[r2SCAN] HfPtZnGa4 (P4/mmm): bulk modulus = 120 GPa
[r2SCAN] CeIrGa (P-62m): bulk modulus = 131 GPa
[PBE] CrN (chromium nitride) (P6_3mc): bulk modulus = 284 GPa; vs lab value: CrN (Pnma): bulk modulus 243 GPa (zero-pressure modulus from compression)
[r2SCAN] CoHfN (P4/nmm): bulk modulus = 239 GPa
[r2SCAN] LiEu2CuSb2 (P-3m1): bulk modulus = 45 GPa
[r2SCAN] YbHfRe4 (P-3m1): bulk modulus = 241 GPa
[r2SCAN] CsCl-type YAu: bulk modulus = 95 GPa
[PBE] Y4Cu7Be2Si7 (P4mm): bulk modulus = 112 GPa